Calculated properties

- monoclinic La<sub>2</sub>MgTiO<sub>6</sub> [P2<sub>1</sub>/c]: r2SCANh cell volume per atom 12.1 Å^3/atom [experiment: volume 12.10 Å³/atom (diffraction)]
- orthorhombic AlAsO<sub>4</sub> [Cmmm]: PBE density 4.93 g cm⁻³, cohesion energy 5.06 eV per atom [experiment: AlAsO4 (trigonal, P3121): density 3.36 g/cm³ (293 K, X-ray density)]
- cubic CsCdCl<sub>3</sub> [Pm-3m]: r²SCAN rigidity modulus 17 GPa, elastic modulus 44 GPa
- rhombohedral BaFeO<sub>3</sub> [R3m], transition: Curie: r2SCAN fit to orders, Monte Carlo Curie temperature from energy mapping 399 K [experiment: BaFeO3 (phase not stated): Curie temperature 180 K]
- hexagonal HfRuGe [P-62m]: PBE magnetic moment 0.00 μ_B/atom
- cubic Dy<sub>3</sub>HgC [Pm-3m]: PBE E<sub>f</sub> -0.38 eV per atom
- orthorhombic Ti<sub>3</sub>Ru<sub>2</sub>RhAs<sub>3</sub> [Amm2]: r²SCAN calculated VBM–CBM gap 0.00 eV
- Ca(O2)2 [I41/amd]: r²SCAN magnetic moment 0.00 μ_B/atom
- RbBaCoF6 [F-43m]: r2SCAN+U E<sub>f</sub> -3.10 eV per atom
- orthorhombic PbHfO<sub>3</sub> [Pnma]: r2SCAN+rVV10 density 10.03 g cm⁻³, energy relative to competing phases 78 meV atom⁻¹, cohesion energy 6.42 eV per atom
- monoclinic NaCuMnS<sub>2</sub> [P2/m]: r²SCAN magnetic moment 0.00 μ_B/atom
- V4Al [R-3m]: r²SCAN density 5.43 g cm⁻³, energy relative to competing phases 12 meV atom⁻¹, cohesion energy 4.67 eV per atom, total density of states (TDOS) at E<sub>F</sub> 0.59 per eV per atom
- cubic WF<sub>3</sub> [Im-3]: r2SCAN+U+rVV10 E<sub>f</sub> -2.48 eV per atom
- monoclinic Li<sub>2</sub>Ni<sub>2</sub>TeO<sub>6</sub> [Cm]: r2SCAN+U magnetic moment 0.00 μ_B/atom
- hexagonal CeIrSn [P-62m]: r²SCAN E<sub>f</sub> -0.91 eV per atom
- rhombohedral Gd<sub>2</sub>Pt<sub>15</sub>Cd<sub>3</sub> [R-3m]: r²SCAN bulk modulus B<sub>0</sub> 196 GPa
- LiMnO2 [I41/a]: r2SCAN+U calculated VBM–CBM gap 1.47 eV
- tetragonal BaHgBiF [P4/nmm]: r²SCAN E<sub>f</sub> -1.82 eV per atom
- orthorhombic ordered UIrSn<sub>0.5</sub>Ge<sub>1.5</sub> [Immm]: PBE largest site-resolved magnetic moment 2.27 μ_B, magnetic polarization J 0.00 T, absolute spin polarisation at the Fermi level 0.0 %, energy of the lowest non-ferromagnetic order relative to the ferromagnetic state -22 meV per magnetic atom
- orthorhombic MoGaGe [Fdd2]: r²SCAN cell volume per atom 15.1 Å^3/atom
- Ba3In2P4 [C2/c]: perturbation theory for the dielectric response (r2SCAN) optical dielectric constant entering the Fröhlich polaron model 8.49
- orthorhombic RbBe<sub>2</sub>CN<sub>3</sub> [Cmcm]: r2SCAN+rVV10 rigidity modulus 38 GPa, elastic modulus 98 GPa
- trigonal ZnSb<sub>2</sub>O<sub>6</sub> [P-31m]: HSE06 calculated minimum direct band gap 3.62 eV [experiment: ZnSb2O6 (P42/mnm): band gap 3.35 eV (powder, UV-vis diffuse reflectance)]
- orthorhombic BiCdO<sub>2</sub>I [Amm2]: r2SCAN+D4 magnetic moment 0.00 μ_B/atom
- tetragonal CoNi<sub>2</sub>Pt [I4/mmm], transition: Curie: PBE force theorem paramagnetic Curie temperature θ<sub>p</sub> (force theorem) 1003 K, force-theorem magnon bandwidth 168 meV, spin-wave stiffness constant (magnetic force theorem) 716 meV Å²
- 2H-TaS2 [P63/mmc]: r2SCAN+rVV10 exothermicity of the O<sub>2</sub> uptake reaction 6.20 eV per molecule, relative mass taken up as O<sub>2</sub> in the first step 5.4 %
- monoclinic YCuSe<sub>2</sub> [P2<sub>1</sub>/c]: HSE06 calculated VBM–CBM gap 1.79 eV
- monoclinic TlPaOBr<sub>4</sub> [C2/m]: rev-vdW-DF2 E<sub>f</sub> -1.77 eV per atom
- monoclinic CrS, double counting: following, kelvin: 600: PBEsol+DMFT at 600 K, paramagnetic gap in the paramagnetic DMFT spectral function 0.0 eV, maximum persistent local moment μ<sub>loc</sub> (one Cartesian component, paramagnetic DMFT) 3.9 μ_B, largest instantaneous local magnetic moment along one axis from DMFT 3.99 μ_B
- TiVCo2 [P3m1]: PBEsol cell volume per atom 12.1 Å^3/atom
- α-RbAlF<sub>4</sub> [P4/mbm]: PBE rigidity modulus 27 GPa, elastic modulus 66 GPa
- orthorhombic LiMg<sub>2</sub>MnO<sub>4</sub> [Imma]: r2SCAN+U largest site-resolved magnetic moment 3.72 μ_B, magnetic polarization J 0.65 T, absolute spin polarisation at the Fermi level 100 %, energy of the lowest non-ferromagnetic order relative to the ferromagnetic state 31 meV per magnetic atom